DFT results

BLYP predicts that the (010) facet of monoclinic InAgMg2Se4 (Cm, no. 8) (8.5-Å-thick slab) has an ionization energy of 5.21 eV.
OFR2 gives the (10-10) facet of trigonal CuBaO2 (P3_121, no. 152) (16.3-Å-thick slab) an electronic density of states near the Fermi level (within about 0.2 eV) of 0.501 states/eV per atom.
When Al2O3 (R-3c) is measured, the volume is 8.48 Å³/atom (diffraction). HSE06 hybrid DFT predicts that monoclinic Al2O3 (P2_1/c, no. 14) has a volume per atom of 9.5 Å³/atom.
HISS predicts that the (010) surface of CsRbAuP (Ama2) (19.0 Å film) (remark: doubtful: the gap is so narrow that the bands may be crossed or inverted) has a computed lowest direct band-gap energy E_dir of 0.062 eV.